DFT results

rigid-ion Morse (force field) gives wurtzite MgO (uniaxial strain ε = +0.8% along [0001]) (remark: without LO-TO splitting) a highest zone-center phonon frequency of 612 cm-1. Measurements on unstrained MgO (rocksalt, Fm-3m) find a highest zone-centre phonon of 401 cm⁻¹ (powder, IR absorption).

PBEsol gives CsRbFCl [P4/mmm] (remark: without LO-TO splitting) a highest zone-center phonon frequency of 172 cm-1.

PBEsol predicts that ordered Mg0.5Zn0.5O [P3m1] (at 4 GPa) (remark: without LO-TO splitting) has a highest zone-center phonon frequency of 564 cm-1.

rev-vdW-DF2 predicts that BN [Fmm2] (uniaxial strain ε = -3% along [001]) (remark: without LO-TO splitting) has a highest zone-center phonon frequency of 1425 cm-1. As measured, unstrained BN (hexagonal, P63/mmc) has a highest zone-centre phonon of 1370 cm⁻¹ (Lorentz oscillator parameters from literature infrared data).

PBEsol gives PbZnSeTe [R3m] (remark: without LO-TO splitting) a highest zone-center phonon frequency of 143 cm-1.

vdW-DF-cx predicts that beta-SiC (ε = -1.5% along [001], all other strain components zero) (remark: without LO-TO splitting) has a highest zone-center phonon frequency of 815 cm-1. Measurements on unstrained SiC (3C (zinc blende), F-43m) find a highest zone-centre phonon of 797.5 cm⁻¹ (292 K, FTIR reflectance).

GFN1-xTB (tight binding) predicts that InGa2As3 [I-4m2] (+2.4% biaxial strain in the (001) plane) (remark: without LO-TO splitting) has a highest zone-center phonon frequency of 227 cm-1.

PET-OMat-S (machine-learned potential) gives SnCdHgSe3 [P3m1] (remark: without LO-TO splitting) a highest zone-center phonon frequency of 164 cm-1.

MACE-MPA-0+D3(BJ) (machine-learned potential) predicts that Mg2ZrSnO6 [I4/m] (remark: without LO-TO splitting) has a highest zone-center phonon frequency of 885 cm-1.

PBEsol gives K2BaGeO4 [I-4] (remark: without LO-TO splitting) a highest zone-center phonon frequency of 698 cm-1.

LDA gives PbHgSTe [R3m] (remark: without LO-TO splitting) a highest zone-center phonon frequency of 226 cm-1.

PBEsol predicts that delta-AuSn [P6_3/mmc] ((11-20) plane strained biaxially by -4.5%) (remark: without LO-TO splitting) has a highest zone-center phonon frequency of 211 cm-1.

LDA gives a two-dimensional crystal of SnSSe (both in-plane lattice constants changed by +3%) (remark: without LO-TO splitting) a highest zone-center phonon frequency of 314 cm-1.

PBEsol predicts that HfCrN2 [P-6m2] (remark: without LO-TO splitting) has a highest zone-center phonon frequency of 661 cm-1.

Stillinger-Weber (force field) predicts that ordered Cd0.5Hg0.5S [P3m1] (remark: without LO-TO splitting) has a highest zone-center phonon frequency of 370 cm-1.

rigid-ion Morse (force field) gives SrAl2ZrO6 [R32] (remark: without LO-TO splitting) a highest zone-center phonon frequency of 903 cm-1.

PBE+D3(BJ) gives ordered InSe0.5S0.5 [R3m] ((0001) plane strained biaxially by +1.5%) (remark: without LO-TO splitting) a highest zone-center phonon frequency of 251 cm-1.

PBE predicts that zinc-blende GaN [F-43m] (remark: without LO-TO splitting) has a highest zone-center phonon frequency of 517 cm-1. In the lab, GaN (F-43m) shows a highest zone-centre phonon of 552 cm⁻¹.

PBE gives ordered W0.5Mo0.5 [Cmmm] (remark: without LO-TO splitting) a highest zone-center phonon frequency of 243 cm-1.

PET-OMAD-S (machine-learned potential) gives GaBP2 [R3m] (+2% biaxial strain in the (0001) plane, other dimensions held) (remark: without LO-TO splitting) a highest zone-center phonon frequency of 700 cm-1.

EAM (force field) predicts that Ta3Ni4 [R-3] (remark: without LO-TO splitting) has a highest zone-center phonon frequency of 283 cm-1.

PBEsol predicts that Al6P5As [P3m1] (remark: without LO-TO splitting) has a highest zone-center phonon frequency of 471 cm-1.

MACE-MPA-0 (machine-learned potential) predicts that ordered HgGa0.5Al0.5O2 [P-3m1] (remark: without LO-TO splitting) has a highest zone-center phonon frequency of 573 cm-1.

PET-OMat-S (machine-learned potential) predicts that AgCu2Ti2 [R3m] (remark: without LO-TO splitting) has a highest zone-center phonon frequency of 241 cm-1.